rhombohedral Ba2CuO2Br (R-3m), constrained to the Sr2CuO2Br lattice | PBEsol | mean nearest-neighbour (NN) spacing 2.221 Å | mean distance d_avg of the 3 nearest atoms from the Ba site 2.429 Å
tetragonal CaCdF4 (P4/mmm), (100) biaxial strain, ε = +1.6% | LDA | hole effective mass (harmonic mean over directions) 1.926 mₑ | strain energy per atom 3.256 meV/atom | average in-plane normal stress (+ tensile, − compressive) 2.450 GPa
triclinic La3CI5 (P-1) | PET-OMAD-S (machine-learned potential) | cell volume per atom 36.2 A^3/atom
AlGaMgO4 (R3m) | PW91 | calculated direct gap E_g,dir 3.050 eV
trigonal Mg8S4Te3Se (P3m1) | PBE+D3(BJ) | calculated direct gap E_g,dir 1.642 eV
Sn2WMoSe8 (Imm2), -2.4% uniaxial strain along [001] | r2SCAN+rVV10 | density of states within about 0.4 eV of the Fermi energy 0.207 states/eV per atom | strain energy per atom 5.408 meV/atom | axial stress under uniaxial loading (tensile positive) -2.955 GPa
trigonal NiCuAl (P3m1) | PET-OMat-S (machine-learned potential) (remark: without LO-TO splitting) | highest-frequency Γ mode without LO–TO splitting 337 cm⁻¹
monoclinic MgCdZnO3 (Cm), [001] axis strained uniaxially by +2% | PBEsol | cell volume per atom 13.2 A^3/atom
hexagonal Hf3Co3GeSi2 (P-6), +6.75% [11-20]/[0001] shear strain | MACE-MPA-0 (machine-learned potential) | strain energy per atom 28.50 meV/atom | shear stress component 9.067 GPa
monoclinic Sn3GeSi2N8 (Pm), (100) biaxial strain, ε = +1.5% | r2SCAN | effective mass of electrons 0.25 mₑ
SnMgGe2N4 (Cm), +2.4% biaxial strain in the (001) plane, other dimensions held | PBEsol | strain energy per atom 10.80 meV/atom | average in-plane normal stress (+ tensile, − compressive) 5.334 GPa
hcp Cd, [11-20] axis strained uniaxially by +1.5% | PBEsol | wavenumber of the lowest-lying optical phonon at the Brillouin zone centre (negative if imaginary) 40.36 cm⁻¹
rhombohedral HfZrC2 (R-3m), (0001) biaxial strain, ε = +1% | r2SCAN | density of states within about 0.2 eV of the Fermi energy 0.125 states/eV per atom
MnVAs2 (P-3m1), on the lattice of MnVSb2 | LDA | total magnetic moment per atom 1.20 μ_B/atom
cubic Sr2TiPbO6 (Fm-3m), constrained to the Ba2TiPbO6 lattice | PBEsol | wavenumber of the lowest-lying optical phonon at the Brillouin zone centre (negative if imaginary) -160.6 cm⁻¹ | average high-frequency dielectric constant 5.875
fcc Ta | r2SCAN | density of states within about 0.2 eV of the Fermi energy 1.106 states/eV per atom | mean Fermi velocity ⟨v_F⟩ 5.824 10⁵ m/s
B-Ta2O5 | PBEsol | hole effective mass (harmonic mean over directions) 3.867 mₑ
tetragonal Ba4PbZr5O15 (P4/mmm) | MACE-MPA-0 (machine-learned potential) | isotropic shear modulus μ (Hill approximation) 81.75 GPa | Young's modulus (Voigt–Reuss–Hill average) 208.0 GPa | c11 286.5 GPa | c12 86.90 GPa | c13 84.62 GPa | c33 286.0 GPa
hexagonal In3Sr (P6_3/mmc) | r2SCAN (remark: doubtful: it includes the strain energy of another functional's geometry) | formation energy from the elements -0.42 eV/atom
Er5Fe2Pb (I4/mcm) | PBE | unit-cell parameter a 7.262 Å | c-axis length 15.06 Å
tetragonal BaTiO3, (100) biaxial strain, ε = +1.5% | rigid-ion Morse (force field) (remark: doubtful) | cell volume per atom 13.0 A^3/atom; vs experiment: unstrained BaTiO3 (P4mm): volume = 12.86 Å³/atom (diffraction)
orthorhombic Ge9Sn (Imm2) | PBE (remark: doubtful) | density of states within about 0.2 eV of the Fermi energy 0.044 states/eV per atom
Au3Cu4 (Imm2), -2% biaxial strain in the (001) plane | PBE | density of states within about 0.2 eV of the Fermi energy 0.279 states/eV per atom
monoclinic Ir4Ni4Ge3Si5 (Pm), +1.8% [100]/[001] shear strain | PBE | calculated band gap 0.00 eV
trigonal SnGeSi4 (P3m1), [1-100] axis strained uniaxially by -1.5% | GFN1-xTB (tight binding) | wavenumber of the lowest-lying optical phonon at the Brillouin zone centre (negative if imaginary) 41.54 cm⁻¹
MgSnSeTe (R3m) | PBE | formation energy from the elements -0.65 eV/atom
hexagonal TiMoN2 (P-6m2) | r2SCAN | density of states within about 0.2 eV of the Fermi energy 0.293 states/eV per atom | mean Fermi velocity ⟨v_F⟩ 2.216 10⁵ m/s
YLuAl2O6 (P21/c) | r2SCAN | formation energy from the elements -3.42 eV/atom
PbBrI (P3m1) | HSE06@PBE | calculated band gap 3.08 eV
tetragonal Ba2PbTi3O9 (P4/mmm), under 5 GPa | PBE | calculated direct gap E_g,dir 1.980 eV
L10 NiPt (P4/mmm), spins alternating (100) planes | PBEsol | density of states within about 0.4 eV of the Fermi energy 1.721 states/eV per atom | largest atomic spin magnetic moment 0.000 μB | ΔE relative to the ferromagnetic (FM) start 16.56 meV per Ni atom; vs experiment: Ni0.5Pt0.5 (alloy, Fm-3m): ordered moment = 0.28 μB (for Ni, magnetic diffuse neutron scattering)
monoclinic IrPt3Si4 (Pm) | PET-OMat-S (machine-learned potential) | wavenumber of the lowest-lying optical phonon at the Brillouin zone centre (negative if imaginary) 28.06 cm⁻¹